Calculated properties

ZrMoC [I41md] | GGA-PBEsol | formation enthalpy -0.35 eV per atom
BeTe [F-43m], +1.6% biaxial strain in the (001) plane | HSEsol | theoretical minimum direct band gap 4.354 eV [experiment: unstrained BeTe (F-43m): smallest direct gap 4.1 eV (298 K)]
trigonal ScGaN2 (scandium gallium nitride) [No. 156] | GGA-PBEsol (remark: without LO-TO splitting) | ω_max(Γ) 617 1/cm
L12 ScAl3 [Pm-3m] | PET-OMat-S (machine-learned potential) | bulk modulus 83 GPa [experiment: bulk modulus 99 GPa (L1_2, 298 K)]
AlCNb2 MAX phase [No. 194] | GGA-PBEsol | ab-plane electron-phonon resistivity at room temperature 11.99 μΩ cm | phonon resistivity ρph parallel to c at room temperature 56.50 μΩ cm | electron-phonon coupling parameter 0.358 | electron mean free path at room temperature 8.912 nm [experiment: resistivity 39 μΩ cm (211 MAX phase, 300 K), resistivity 29 μΩ cm (300 K)]
sphalerite (zinc monosulfide), -1.2% biaxial strain in the (001) plane | SevenNet-0 (machine-learned potential) | lowest optical-branch frequency at the BZ center (negative for an imaginary mode) 234.9 1/cm
SrSnTe2 [P4/mmm] | GGA-PBEsol (remark: doubtful: the cell and its end members may not have kept one structure) | formation energy referenced to the Fm-3m phases of SnTe and SrTe 42.05 meV atom⁻¹
zinc-blende mercury(II) selenide [No. 216], at 8 GPa | GGA-PBEsol | theoretical band gap Eg 0.00 eV [experiment: HgSe (F-43m) at ambient pressure: band gap 0.0 eV (zero-gap material)]
hexagonal intermetallic CdAuSn [No. 194] | r2SCAN+rVV10 | theoretical band gap Eg 0.00 eV
B2NP [P3m1] | r²SCAN | theoretical band gap Eg 0.67 eV
trigonal AlBaGeH [No. 156], -1% biaxial strain in the (0001) plane | GGA-PBEsol | electron effective mass m* 0.26 mₑ
tetragonal TaMoN (tantalum molybdenum nitride) [No. 129] | r²SCAN | average DOS within approximately ±0.2 eV of the Fermi level 0.245 states/eV per atom
cubic CaAuAs (calcium gold arsenide) [No. 216] | PET-OMAD-S (machine-learned potential) | bulk modulus 68 GPa
cubic ZnTe (zinc telluride) [No. 216] | PET-OMat-S (machine-learned potential) | mean atomic volume 29.5 Å3/atom [experiment: volume 28.08 Å³/atom (diffraction)]
rhombohedral CuInO2 (copper indium oxide) [No. 166], on the lattice of CuRhO2 | vdW-DF-cx | electron effective mass m* 0.46 mₑ
nickeline (NiAs) [P63/mmc], at 5 GPa | GGA-PBEsol (remark: doubtful) | average Fermi velocity 5.594 10⁵ m/s
hexagonal BaAuAs (barium gold arsenide) [No. 194] | LDA | theoretical band gap Eg 0.00 eV
1T-stannic sulfide, +0.5% biaxial strain in the (0001) plane | PBE+D3(BJ) | εzz (z normal to the (0001) plane) -0.405 %
AlB2-type yttrium diboride, -3.6% biaxial strain in the (0001) plane | GGA-PBEsol | in-plane ρλ product 8.452 10⁻¹⁶ Ω m² | c-axis resistivity scaling figure of merit (ρ0λ) 13.69 10⁻¹⁶ Ω m² | energy difference ΔE with respect to the unstrained lattice 39.34 meV atom⁻¹ | average of the two in-plane principal stresses (tension taken as positive) -15.07 GPa
rock-salt TiN [Fm-3m], -3.6% uniaxial strain along [110] | GGA-PBEsol | average DOS within approximately ±0.2 eV of the Fermi level 0.393 states/eV per atom | average Fermi velocity 7.336 10⁵ m/s | directionally averaged bare plasma frequency 8.010 eV | (ρλ)_avg over directions 5.901 10⁻¹⁶ Ω m² | energy difference ΔE with respect to the unstrained lattice 18.46 meV atom⁻¹ | uniaxial normal stress (compression negative) -18.06 GPa [experiment: unstrained TiN (Fm-3m): plasma energy 7 eV]
rhombohedral GaAlP2 (gallium aluminum phosphide) [No. 160] | GGA-PBEsol | transverse wave speed cT in a polycrystalline solid 3.890 km s⁻¹ | Debye temperature ΘD from the average sound velocity 471.9 K
tetragonal InAl2As3 (indium aluminum arsenide) [No. 119], on the lattice of GaAl2As3 | HSE | theoretical band gap Eg 1.98 eV
tetragonal intermetallic NbCo2Al [No. 123], on the lattice of NbRu2Al | LDA | magnetic moment per atom 0.40 μ_B/atom [experiment: unstrained NbCo2Al (Fm-3m): saturation moment per atom 0.338 μB (at 4.2 or 5 K)]
B2 RuZr, at 2 GPa | GGA-PBE | mean atomic volume 17.3 Å3/atom [experiment: RuZr (Pm-3m) at ambient pressure: volume 17.21 Å³/atom (diffraction)]